DFT results

the strontium cadmium fluoride SrCd2F6 [P-31m] was studied in HSE06 hybrid DFT, where its calculated bandgap equals 6.15 eV. Within SevenNet-0 (machine-learned potential), CuGePTe [R3m] (remark: without LO-TO splitting) is found to have a highest Γ-point phonon frequency of 289 1/cm. Within DFT (PBEsol), CdCN2 [R-3m] (applied [11-20]–[1-100] shear of +3.6%) (remark: without LO-TO splitting) is found to have a highest Γ-point phonon frequency of 2044 1/cm. Within PET-OMAD-S (machine-learned potential), alpha-PbO2-type GeO2 [Pbcn] is found to have a mean atomic volume of 9.2 Å3/atom. When GeO2 (P42/mnm) is measured, the volume is 9.23 Å³/atom (diffraction). Within r2SCAN meta-GGA, the magnesium cadmium zinc selenide MgCd3Zn3Se7 [R3m] is found to have an E_form of -0.87 eV atom⁻¹. Hg5MgSe4Te2 [P3m1] ((0001) plane strained biaxially by -1%) was studied in DFT (PBEsol) (remark: without LO-TO splitting), where its highest Γ-point phonon frequency equals 257 1/cm. Within DFT (PBEsol), MnCs2Cl4Br2 [I4/mmm] (remark: doubtful) is found to have a direction-averaged hole mass mh (harmonic mean) of 1.428 mₑ. Within DFT-LDA, the calcium magnesium carbide Ca6Mg2C [Fm-3m] (remark: doubtful) is found to have a DOS near EF (about ±0.2 eV) of 0.965 states/eV per atom.